Computed values

HSEsol run on tetragonal Sc4Y5Mg (space group P4/mmm), (101)-oriented surface, 10.2 Å film finished: computed electronic band gap = 0.00 eV
DFT (r2SCAN) run on rhombohedral IrKF6 (space group R-3m), (11-20)-oriented surface, 11.4 Å film (remark: doubtful: the gap is so narrow that the bands may be crossed or inverted) finished: computed electronic band gap = 0.11 eV
hybrid DFT (HSE06) run on monoclinic Sn6AsTe3S2 (space group C2/m), (010)-oriented surface, 6.4 Å film finished: computed electronic band gap = 0.00 eV
MVS run on tetragonal WTa2C3 (space group I4/mmm), (001)-oriented surface, 13.2 Å film finished: computed electronic band gap = 0.00 eV
DFT-LDA run on tetragonal ordered BaSrSi0.5Ge0.5 (space group P-4m2) (remark: doubtful: the gap is so narrow that the bands may be crossed or inverted) finished: computed electronic band gap = 0.09 eV
DFT-LDA run on trigonal GaYGe (space group P3m1), (11-20)-oriented surface, 6.2 Å film finished: computed electronic band gap = 0.00 eV
DFT-LDA run on tetragonal Zn2SrGe2 (space group P4/nmm), (100)-oriented surface, 4.3 Å film finished: computed electronic band gap = 0.00 eV [experiment: bulk Zn2SrGe2 (I4/mmm): band gap = 0 eV (metallic, no gap)]
r²SCAN+D3(BJ)-ATM run on cubic RuCa2H6 (space group Fm-3m) finished: computed electronic band gap = 2.85 eV
hybrid DFT (HSE06) run on orthorhombic MgCa2PAs (space group Cmc21), (100)-oriented surface, 8.4 Å film finished: computed electronic band gap = 1.21 eV
HISS run on cubic AlNiCoTa (space group F-43m) finished: computed electronic band gap = 0.00 eV
PBEsol+DMFT run on orthorhombic Pt3Ni2Ru (space group Amm2) finished: computed electronic band gap = 0.00 eV
DFT (PBEsol) run on Hf3Si2, (101)-oriented film, about 8 Å thick, with Ti for the outermost Hf finished: computed electronic band gap = 0.00 eV
hybrid DFT (HSE06) run on tetragonal BiMg8 (space group I4/mmm) finished: computed electronic band gap = 0.00 eV
DFT (PBEsol) run on rhombohedral Ni3Co (space group R-3m), (11-20)-oriented surface, 6.1 Å film finished: computed electronic band gap = 0.00 eV
hybrid DFT (HSE06) run on La3YRu4Pb4Si4 (space group Cm) finished: computed electronic band gap = 0.00 eV
TM run on Al4NiSc2Si2, (001)-oriented film, about 9 Å thick (on the ordered crystal's own axes), with Mg for the outermost Sc finished: computed electronic band gap = 0.00 eV
HSE03 run on hexagonal NiCo2Ir (space group P-6m2), (11-20)-oriented surface, 3.9 Å film finished: computed electronic band gap = 0.00 eV
DFT-LDA run on trigonal Pb6STe5 (space group P-3m1), (10-10)-oriented surface, 7.8 Å film finished: computed electronic band gap = 0.51 eV
DFT (PBEsol) run on YCuSe2 (space group P3m1), (11-20) surface, 6.1 Å film finished: computed electronic band gap = 0.94 eV
hybrid DFT (HSE06) run on FeCo4Ge (space group C2/m), (110) surface, 12.6 Å film finished: computed electronic band gap = 0.00 eV
HSE12 run on monoclinic ThCsS2F (space group P21/m) finished: computed electronic band gap = 4.25 eV
DFT (r2SCAN) run on V12AsP3 (space group Fm-3) finished: computed electronic band gap = 0.00 eV
r²SCAN+rVV10 run on cubic AgCo4Se8 (space group F-43m), (001)-oriented surface, 14.9 Å film finished: computed electronic band gap = 0.00 eV
optB88-vdW run on hexagonal Al3CuNb2 (space group P63/mmc) finished: computed electronic band gap = 0.00 eV
HISS run on monoclinic GaPd6Ca2 (space group C2/m) finished: computed electronic band gap = 0.00 eV
rVV10 run on monoclinic Pt3V2Se5Te5 (space group Cm), atomically thin sheet, 1 layer finished: computed electronic band gap = 0.00 eV
HISS run on trigonal In2Rh3Mg (space group P-3m1), (11-20)-oriented surface, 8.9 Å film finished: computed electronic band gap = 0.00 eV
GLLB-SC run on orthorhombic CdBeSe2 (space group Pna21) finished: computed electronic band gap = 3.13 eV
LAK run on Sb2SeTe2 (space group P-1) finished: computed electronic band gap = 0.33 eV [experiment: Sb2SeTe2 (alloy, R-3m): band gap = 0.24 eV (300 K, infrared transmission)]
v2-sregTM run on orthorhombic SrS3 (space group Aea2), (010)-oriented surface, 8.1 Å film finished: computed electronic band gap = 1.67 eV
vdW-DF3-opt2 run on rhombohedral ordered GeSe0.5Te0.5 (space group R3m) finished: computed electronic band gap = 0.49 eV
hybrid DFT (HSE06) run on tetragonal PtIr2 (space group I4/mmm) finished: computed electronic band gap = 0.00 eV